DFT results

Li4FePt5 (P-6m2) was studied in r2SCAN (remark: the magnetic order is undecided), where its maximum local magnetic moment equals 3.21 Bohr magnetons, its μ_0M_s equals 0.00 T, its modulus of the electron spin polarization P(E_F) equals 0.0 % and its FM stabilisation energy against the most favourable competing order equals 0.0 meV per magnetic atom.

Within r2SCAN, Ca5 La2 N10 (C2/m) is found to have a maximum local magnetic moment of 0.07 Bohr magnetons, a μ_0M_s of 0.02 T, a modulus of the electron spin polarization P(E_F) of 12 % and a FM stabilisation energy against the most favourable competing order of 1 meV per magnetic atom.

Within r2SCAN, Ir3 U1 (Pm3̄m) (remark: the magnetic order is undecided) is found to have a maximum local magnetic moment of 0.79 Bohr magnetons, a μ_0M_s of 0.09 T, a modulus of the electron spin polarization P(E_F) of 45 % and a FM stabilisation energy against the most favourable competing order of 2 meV per magnetic atom.

Within r2SCAN, Au1 Ga1 Ti1 (P6₃/mmc) is found to have a maximum local magnetic moment of 0.90 Bohr magnetons, a μ_0M_s of 0.00 T, a modulus of the electron spin polarization P(E_F) of 0.0 % and a FM stabilisation energy against the most favourable competing order of -19 meV per magnetic atom.

Within r2SCAN+U, V2F7 (C2/c) is found to have a maximum local magnetic moment of 1.52 Bohr magnetons, a μ_0M_s of 0.00 T and a FM stabilisation energy against the most favourable competing order of -1.2 meV per magnetic atom.

Fe1 Li2 O3 (C2/m) was studied in r2SCAN+U, where its maximum local magnetic moment equals 1.82 Bohr magnetons and its μ_0M_s equals 0.48 T.

Within r2SCAN, Gd3 Hg1 N1 (Pm3̄m) is found to have a maximum local magnetic moment of 7.02 Bohr magnetons, a μ_0M_s of 0.00 T, a modulus of the electron spin polarization P(E_F) of 0.0 % and a FM stabilisation energy against the most favourable competing order of -2.9 meV per magnetic atom.

Cl4 Fe2 O1 (C2/m) was studied in r2SCAN+U+rVV10, where its maximum local magnetic moment equals 3.58 Bohr magnetons, its μ_0M_s equals 0.00 T and its FM stabilisation energy against the most favourable competing order equals -194.5 meV per magnetic atom.

Within r2SCAN+rVV10, Ni4MnS4 (P-42m) is found to have a maximum local magnetic moment of 3.49 Bohr magnetons, a μ_0M_s of 0.08 T, a modulus of the electron spin polarization P(E_F) of 99 % and a FM stabilisation energy against the most favourable competing order of 77 meV per magnetic atom.

Within r2SCAN, NaFeS2 (R-3m) is found to have a maximum local magnetic moment of 3.79 Bohr magnetons, a μ_0M_s of 0.00 T and a FM stabilisation energy against the most favourable competing order of -92.3 meV per magnetic atom.

Within r2SCAN, La6 Mn4 O7 P4 (P4̄m2) is found to have a maximum local magnetic moment of 3.72 Bohr magnetons, a μ_0M_s of 0.00 T and a FM stabilisation energy against the most favourable competing order of -553 meV per magnetic atom.

Within r2SCAN, ordered Ba₁.₅Sr₇.₅Ni (R3m) is found to have a maximum local magnetic moment of 0.14 Bohr magnetons and a μ_0M_s of 0.01 T.

Within r2SCAN, C1 Mn3 Sb1 (R3̄m) is found to have a maximum local magnetic moment of 3.11 Bohr magnetons, a μ_0M_s of 0.00 T, a modulus of the electron spin polarization P(E_F) of 0.0 % and a FM stabilisation energy against the most favourable competing order of -185.2 meV per magnetic atom.

Within PBE, Cr2 Na2 O6 Si1 (Cm) is found to have a maximum local magnetic moment of 2.27 Bohr magnetons, a μ_0M_s of 0.00 T and a FM stabilisation energy against the most favourable competing order of -139 meV per magnetic atom.

Cr1 O3 Sc1 (R3̄) was studied in r2SCAN+rVV10, where its maximum local magnetic moment equals 2.40 Bohr magnetons, its μ_0M_s equals 0.00 T and its FM stabilisation energy against the most favourable competing order equals -21 meV per magnetic atom. As measured, Cr1 O3 Sc1 (Pnma) has an ordered moment of 2.7 μB (for Cr, 1.5 K, neutron powder diffraction).

SrFe2Ge2 (C2/m) was studied in r2SCAN, where its maximum local magnetic moment equals 2.77 Bohr magnetons, its μ_0M_s equals 0.00 T, its modulus of the electron spin polarization P(E_F) equals 0.0 % and its FM stabilisation energy against the most favourable competing order equals -56 meV per magnetic atom.

Within r2SCAN+U, Ba2 Ce2 O11 U3 (R3̄m) (remark: the magnetic order is undecided) is found to have a maximum local magnetic moment of 1.72 Bohr magnetons, a μ_0M_s of 0.33 T and a FM stabilisation energy against the most favourable competing order of 0.0 meV per magnetic atom.

Within r2SCAN, Np2 O6 Sc1 (Immm) is found to have a maximum local magnetic moment of 2.38 Bohr magnetons, a μ_0M_s of 0.53 T and a FM stabilisation energy against the most favourable competing order of 4 meV per magnetic atom.

Within r2SCAN, B19 Ti₂NiCu (Pmm2) (remark: the magnetic order is undecided) is found to have a maximum local magnetic moment of 0.36 Bohr magnetons, a μ_0M_s of 0.00 T, a modulus of the electron spin polarization P(E_F) of 0.0 % and a FM stabilisation energy against the most favourable competing order of -2 meV per magnetic atom.

elpasolite Rb₂KFeF₆ was studied in PBE0, where its maximum local magnetic moment equals 4.12 Bohr magnetons, its μ_0M_s equals 0.00 T and its FM stabilisation energy against the most favourable competing order equals 0.0 meV per magnetic atom.

Cr1 Np1 O6 Sr2 (I4/m) was studied in r2SCAN+U, where its maximum local magnetic moment equals 2.41 Bohr magnetons, its μ_0M_s equals 0.00 T and its FM stabilisation energy against the most favourable competing order equals -10 meV per magnetic atom.

Mn3 O12 Ti2 V3 (P1) was studied in r2SCAN+rVV10, where its maximum local magnetic moment equals 3.96 Bohr magnetons, its μ_0M_s equals 0.11 T and its FM stabilisation energy against the most favourable competing order equals -23 meV per magnetic atom.

F4 Fe1 Li2 (C2/m) was studied in r2SCAN+U (remark: the magnetic order is undecided), where its maximum local magnetic moment equals 3.42 Bohr magnetons, its μ_0M_s equals 0.62 T and its FM stabilisation energy against the most favourable competing order equals 0.0 meV per magnetic atom.

Rh2MoO6 (P42/mnm) was studied in PBE, where its maximum local magnetic moment equals 0.10 Bohr magnetons, its μ_0M_s equals 0.03 T, its modulus of the electron spin polarization P(E_F) equals 12 % and its FM stabilisation energy against the most favourable competing order equals 3 meV per magnetic atom.